According to r²SCAN, Au-197 Mossbauer data on rhombohedral Au2SbTe [#166] has an electric quadrupole splitting at the gold nucleus of 0.01 mm/s, a gold electric field gradient (V_zz) of 0.078 ×10²¹ V/m² and a gold electric field gradient (EFG) asymmetry parameter of 0.00.

At the r²SCAN level, orthorhombic GeB4O7 [#31] shows a m* (hole polaron) of 5.1 mₑ.

At the r²SCAN level, orthorhombic ScZrPt2 [#38] shows a zirconium electric field gradient (EFG) asymmetry parameter of 0.26.

According to MS2, body-centered cubic potassium metal has a bulk modulus of 4 GPa. When it is measured, the bulk modulus is 3.4 GPa (from measured elastic constants).

According to r²SCAN, triclinic SrYMnS4 [#2] has a conduction-band density-of-states effective mass of 8.4 mₑ, an effective conduction band density of states (300 K) of 6.1e+20 cm⁻³, an energy distance to the next-lowest conduction band with the same spin orientation of 0.01 eV, a hole effective mass m_h* of 3.1 mₑ, a valence-band density-of-states effective mass of 4.3 mₑ and a N_V (300 K) of 2.2e+20 cm⁻³.

According to r²SCAN with HSE06 band edges, vanadium on the Mg site in perovskite potassium magnesium trifluoride [#221] has a (2+/3+) charge transition level above the VBM of 0.47 eV, a (2+/3+) charge transition level below the CBM of 9.14 eV, a (1+/2+) charge transition level above the VBM of 2.64 eV, a (1+/2+) charge transition level below the CBM of 6.97 eV, a (0/1+) charge transition level above the VBM of 5.41 eV and a (0/1+) charge transition level below the CBM of 4.20 eV.

At the GW (G₀W₀@r²SCAN) level, rhabdophane-type lanthanum orthophosphate shows a theoretical E_g^dir of 8.19 eV, a theoretical band-gap energy (incl. SOC) of 8.14 eV and a theoretical minimum vertical band gap in the presence of SOC of 8.14 eV. Experimentally, LaPO4 (P21/c) has a band gap of 8.7 eV.

At the r²SCAN + spin-orbit coupling level, rhombohedral RbOsCl6 [#166] shows an Os orbital moment for magnetization along the c axis of -0.024 μB, a Cl orbital moment for magnetization along the c axis of 0.016 μB, a m_orb(Os) for M ∥ a of -0.025 μB and a m_orb(Cl) for M ∥ a of 0.013 μB.

At the r²SCAN level, ThWO4(TeO3) [P21/c] shows a u_rms(Te) along a at 298 K of 0.088 Å, a root-mean-square displacement of tellurium atoms along b at 298 K of 0.073 Å, a root-mean-square displacement of tellurium along the c axis at 298 K of 0.066 Å, a u_rms(O) along a at 298 K of 0.099 Å, a root-mean-square displacement of oxygen atoms along b at 298 K of 0.096 Å and a root-mean-square displacement of oxygen along the c axis at 298 K of 0.099 Å.

According to r²SCAN+rVV10, P-43m Cu3TaS4(100) deposited on C2/c Bi2Ti4O11(100) has a separation work of 0.32 J m-2.

According to HSE06, interstitial Cu in CuNb3O8 [P21/c] (remark: further charges may be stable) has a (0/1+) charge transition level above the VBM of 1.39 eV and a (0/1+) charge transition level below the CBM of 0.38 eV.

At the r²SCAN level, YScPdPt [Amm2] shows a platinum electric field gradient (V_zz) of 16.3 ×10²¹ V/m² and a platinum electric field gradient (EFG) asymmetry parameter of 0.49.